Computed values

DFT (r2SCAN) gives the neutral Ge vacancy in Ca<sub>8</sub>Mg<sub>7</sub>Ge<sub>9</sub>O<sub>32</sub> (P1) a vacancy-induced Δμ<sub>tot</sub> of 0.00 μ_B.
DFT (r2SCAN) predicts that TlCu<sub>2</sub>TaS<sub>4</sub> (Ama2) has a density ρ of 5.66 g cm⁻³, an energy relative to competing phases of 0 meV/atom and an energy of cohesion of 4.45 eV/atom.
DFT (r2SCAN) predicts that the (10-1) surface of Cu<sub>2</sub>Ta<sub>4</sub>O<sub>11</sub> (C2/c) has an ionization potential of 5.31 eV.
DFT (r2SCAN) gives BiZr<sub>8</sub>Te<sub>15</sub> (C2/m) a cell volume per atom of 32.1 Å³ per atom.
r²SCAN+rVV10 predicts that Na2Sr3LaCuZn4Si5 (R3m) has a magnetization M of 0.00 μB/atom.
r²SCAN+rVV10 predicts that ScTiAsP (P4/nmm) has a bulk modulus K of 116 GPa.
hybrid DFT (HSE06) gives CsBa2Pu2O6F (Cmcm) a computed minimum vertical gap between the valence and conduction bands of 2.54 eV and a computed electronic band gap E<sub>g</sub> with SOC included of 2.30 eV.
r²SCAN+rVV10 predicts that BiAlS<sub>3</sub> (P2<sub>1</sub>/m) has a magnetization M of 0.00 μB/atom.
DFT (r2SCAN) gives the (100) surface of NaSr2Si2PN6 (P21/c) a γ<sub>surf</sub> of 0.31 J/m^2.
DFT (r2SCAN) predicts that the (11-23) surface of BiScO3 (R3c) has a γ<sub>surf</sub> of 1.09 J/m^2.
hybrid DFT (HSE06) gives CsNbSBr<sub>4</sub> (C2) a computed minimum vertical gap between the valence and conduction bands of 2.77 eV.
r²SCAN+rVV10 predicts that CuMgInTe3 (Cm) has a rigidity modulus of 18 GPa and a tensile modulus of 47 GPa.
r²SCAN+rVV10 gives bismuth pyrostannate (P4<sub>1</sub>2<sub>1</sub>2) a cell volume per atom of 13.7 Å³ per atom.
DFT (r2SCAN) predicts that K4BaSrO4 (P-3m1) has a rigidity modulus of 17 GPa and a tensile modulus of 44 GPa.
DFT (r2SCAN) predicts that CsTi24O6N21 (P-31m) (face: (2 -1 6)) has a proportion of the surface exposed as {2−16} planes in the Wulff construction of 35 %.
r²SCANh predicts that Mg<sub>4</sub>TiN<sub>4</sub> (P-1) has an E<sub>f</sub> of -1.19 eV/atom.
BEEF-vdW predicts that K3Pd8Hg (R3m) has a cell volume per atom of 21.6 Å³ per atom.
hybrid DFT (HSE06) gives BaCaCuH<sub>5</sub> (Ama2) a computed minimum vertical gap between the valence and conduction bands of 3.18 eV and a computed electronic band gap E<sub>g</sub> with SOC included of 3.03 eV.
DFT (r2SCAN) gives the (20-21) surface of YZrRe<sub>3</sub>Os (P6<sub>3</sub>mc) a γ<sub>surf</sub> of 2.67 J/m^2.
GW (G₀W₀@r²SCAN) predicts that Li<sub>4</sub>BeO<sub>3</sub> (Cccm) has a computed band gap E<sub>g</sub> of 8.75 eV.
DFT (r2SCAN) predicts that the (10-10) surface of Zr3Pt4 (R-3) has a γ<sub>surf</sub> of 1.67 J/m^2.
DFT (r2SCAN) predicts that the (001) surface of Mg<sub>6</sub>TiO<sub>8</sub> (C2/m) (remark: may be polar) has a γ<sub>surf</sub> of 3.37 J/m^2.
r²SCAN+rVV10 gives the (010) surface of YGaS<sub>3</sub> (Ama2) an ionization potential of 7.11 eV.
DFT (r2SCAN) gives orthorhombic-I hafnia a cell volume per atom of 11.1 Å³ per atom. Experiment gives it a volume of 11.04 Å³/atom (diffraction).
DFT (r2SCAN) gives BaCuB<sub>2</sub>O<sub>5</sub> (C2) a density ρ of 4.24 g cm⁻³, an energy relative to competing phases of 17 meV/atom and an energy of cohesion of 6.02 eV/atom.
DFT (r2SCAN) gives the (10-13) surface of BaAgP (P63/mmc) a γ<sub>surf</sub> of 0.73 J/m^2.
DFT (r2SCAN) predicts that La2BiO2 (P21/c) has a computed minimum vertical gap between the valence and conduction bands of 0.63 eV.
r²SCAN+rVV10 gives BaHf<sub>9</sub>N<sub>12</sub> (C2/m) a rigidity modulus of 70 GPa and a tensile modulus of 179 GPa.
r²SCAN+rVV10 gives CrNb4V2SiO20 (P2) a magnetization M of 0.00 μB/atom.
DFT (r2SCAN) predicts that Na<sub>4</sub>Mg<sub>4</sub>CoBi<sub>3</sub> (C2/m) has a rigidity modulus of 13 GPa and a tensile modulus of 32 GPa.
hybrid DFT (HSE06) predicts that CZGSe (I-4) has a computed band gap E<sub>g</sub> of 1.09 eV. As measured, Cu2ZnGeSe4 (I-4) has a band gap of 1.38 eV (powder, diffuse reflectance).
DFT (r2SCAN) predicts that the (11-22) surface of Ni<sub>5</sub>BeGe<sub>3</sub> (P6<sub>3</sub>/mcm) (no spin) has a workfunction of 4.77 eV.